Simulation summary

| compound | space group | system | method | remark | result | measured |
|---|---|---|---|---|---|---|
| Co2CuAl | P4/mmm | - | EAM (force field) | - | bulk modulus 88 GPa | - |
| strontium pyroniobate | Cmc21, #36 | -1.5% biaxial strain in the (001) plane | r²SCAN | doubtful | orientationally averaged effective hole mass (harmonic average) 2.271 mₑ | - |
| NiSn | C2/m, #12 | - | GGA-PBEsol | - | atomic volume 16.2 Å³/atom | NiSn (P63/mmc): volume = 18.18 Å³/atom (diffraction) |
| bcc elemental silver | - | at 10 GPa | GGA-PBEsol | - | density of states within about 0.2 eV of the Fermi energy 0.264 states/eV per atom; average Fermi velocity 14.14 10⁵ m/s | - |
| SrBi2O6 | P-31m, #162 | - | r²SCAN | - | median of the optical transition energies 7.607 eV | - |
| nitrogen | P-1, #2 | +1.5% uniaxial strain along [010] | DFT-LDA | - | orientationally averaged effective hole mass (harmonic average) 4.920 mₑ | - |
| PdNi2B | Cmcm, #63 | +1% biaxial strain in the (001) plane | r²SCAN | - | theoretical bandgap 0.00 eV | - |
| KCrF6 | R-3 | spins parallel | HSE | - | largest atomic spin magnetic moment 0.859 Bohr magnetons | - |